Calculated properties

Calculations on Al$_2$InSb$_3$ in P3m1, no. 156 with r2SCAN yield a bulk modulus of 52 GPa.
Calculations on Zn2SSe in P3m1 (+1.6% biaxial strain in the (0001) plane, other dimensions held) with LDA yield a theoretical smallest valence-to-conduction band gap at the same k-point of 1.426 eV.
Calculations on GeS$_7$Sb$_2$Sc$_2$ in P$\bar{3}$m1, no. 164 with PBEsol yield a harmonic mean of the directional hole effective masses of 0.705 m_0.
Calculations on O$_4$SnZr in C2, no. 5 (+1.5% (001) biaxial strain) with PBEsol yield a volume of 26 A^3/atom.
Calculations on MoTe$_2$ in P2$_1$/m, no. 11 (+3% (001) biaxial strain) with LDA yield an average DOS within approximately ±0.4 eV of the Fermi level of 0.413 states/eV per atom.
Calculations on rock-salt AlN (+2% uniaxial deformation along [111]) with MEAM (force field) yield a min. optical phonon freq. at Γ (imag. as negative) of 403.9 cm^-1.
With PBE+U, we obtain for Ho5Eu3FeGa3 in P63mc (remark: 4f levels left out) a theoretical gap between occupied and unoccupied bands at the sampled k-points (may overestimate the band gap, reported as 0 below 0.1 eV) of 0.00 eV.
With SevenNet-l3i5 (machine-learned potential), we obtain for MnS$_5$Zn$_4$ in P3m1, no. 156 an E$_f$ of -0.8 eV per atom.
Calculations on CoNiPtRu in Pmmm, no. 47 (at the lattice parameters of FeCoPtNi) with PBEsol yield an average DOS within approximately ±0.2 eV of the Fermi level of 1.573 states/eV per atom, a spin polarization near E$_F$ of -13.02 % and a largest atomic spin magnetic moment of 1.128 μ_B.
Calculations on Na2Mn2AsSb in P4mm (-2.25% biaxial strain in the (001) plane) with HSEsol yield a magnetic moment per atom of 0.0 μB/atom.
With PET-OMat-S (machine-learned potential), we obtain for Al$_2$AsBi in P3m1, no. 156 a min. optical phonon freq. at Γ (imag. as negative) of 45.54 cm^-1.
With PBE+D3(BJ), we obtain for MoS$_4$Ti in P2/m, no. 10 (+1% (001) biaxial strain) an average DOS within approximately ±0.2 eV of the Fermi level of 0.568 states/eV per atom, a ΔE vs. the undeformed cell of 1.772 meV per atom and an average in-plane normal stress (+ tensile, − compressive) of 1.690 GPa.
With rev-vdW-DF2, we obtain for B2 AlRu in Pm$\bar{3}$m, no. 221 (-1% (111) biaxial strain) (remark: without LO-TO splitting) a highest optical phonon frequency at Γ of 322 cm^-1.
With vdW-DF-C09, we obtain for ordered W$_{0.5}$Mo$_{0.5}$S$_{0.5}$Se$_{1.5}$ in P3m1, no. 156 (+1.5% (0001) biaxial strain) a harmonic mean of the directional hole effective masses of 0.756 m_0.
Calculations on PbZnSeTe in R3m with PBEsol yield a volume of 25 A^3/atom.
With LDA, we obtain for 3R-WS2 in R3m a theoretical band gap of 0.8 eV. In the lab, it shows an optical gap of 2.07 eV (3R).
Calculations on ordered Hf$_{0.5}$Ti$_{0.5}$O$_2$ in P$\bar{4}$2$_1$m, no. 113 (under +4.5% shear between [100] and [001]) with PBE yield a ΔE vs. the undeformed cell of 7.758 meV per atom and a shear stress component of 4.668 GPa.
Calculations on Hg$_6$S$_3$Se$_2$Te in P3m1, no. 156 with Stillinger-Weber (force field) yield an elastic stiffness coefficient c$_{44}$ of 17.98 GPa, a Poisson's ratio ν$_H$ in the Hill approximation of 0.349, a polycrystalline longitudinal sound velocity of 3.188 km/s, a transverse sound velocity v$_t$ of the polycrystalline aggregate of 1.537 km/s and a Debye characteristic temperature from elastic data of 170.8 K.
Calculations on Ga3AlO6 in Cm (-1.6% biaxial strain in the (001) plane) with GLLB-SC yield a theoretical band gap of 5.4 eV. Experiment gives Al0.5Ga1.5O3 (alloy, monoclinic beta, C2/m) a band gap of 5.15 eV (film, XPS energy loss onset).
With PBE, we obtain for wurtzite HgSe a volume of 31 A^3/atom. In experiments on HgSe (F-43m), the volume is 27.98 Å³/atom (diffraction).
Calculations on LaO$_9$Ta$_3$ in C2/m, no. 12 ([001] axis strained by +1.6%, remaining dimensions unchanged) with SevenNet-0 (machine-learned potential) yield a ΔE vs. the undeformed cell of 3.318 meV per atom and a longitudinal stress in uniaxial tension (+) or compression (−) of 4.526 GPa.
Calculations on Al$_6$TaTi$_2$ in C222, no. 21 with SCAN yield a volume of 16 A^3/atom.
With PBE, we obtain for Pd$_3$Pt$_5$Si$_8$ in Pm, no. 6 (P = 3 GPa) an average DOS within approximately ±0.4 eV of the Fermi level of 0.249 states/eV per atom.
With PBEsol, we obtain for CMgSeSn in R3m, no. 160 ([11$\bar{2}$0] axis strained by -2.4%, remaining dimensions unchanged) a min. optical phonon freq. at Γ (imag. as negative) of 88.25 cm^-1.
With PBE, we obtain for the vanadium rhenium sulfide V3ReS8 in Pmm2, #25 a magnetic moment per atom of 0.1 μB/atom.
With GW (G0W0 from PBE), we obtain for Ge2Ga2O5 in P-3m1 a theoretical smallest valence-to-conduction band gap at the same k-point of 1.432 eV.
With PBEsol, we obtain for H$_2$MgNi in P4/mmm, no. 123 (+3% (001) biaxial strain) an average DOS within approximately ±0.2 eV of the Fermi level of 0.179 states/eV per atom and a mean Fermi speed of 7.722 10⁵ m/s.
With GFN1-xTB (tight binding), we obtain for ordered BiTe$_{0.25}$Se$_{0.75}$ in R$\bar{3}$m, no. 166 a min. optical phonon freq. at Γ (imag. as negative) of 60.23 cm^-1.
With revPBE, we obtain for ordered Si$_{0.5}$Ge$_{0.5}$ in P$\bar{6}$m2, no. 187 a theoretical smallest valence-to-conduction band gap at the same k-point of 0.259 eV.
Calculations on Al8As7Sb in Pm (-1.2% uniaxial strain along [010]) with TPSS yield a theoretical band gap of 1.3 eV.
With PBE, we obtain for BaMgS$_2$ in R$\bar{3}$m, no. 166 (remark: doubtful; without LO-TO splitting) a highest optical phonon frequency at Γ of 311 cm^-1.
Calculations on CoFe$_2$Ni in P4/mmm, no. 123 with PBE yield a magnetic moment per atom of 1.9 μB/atom.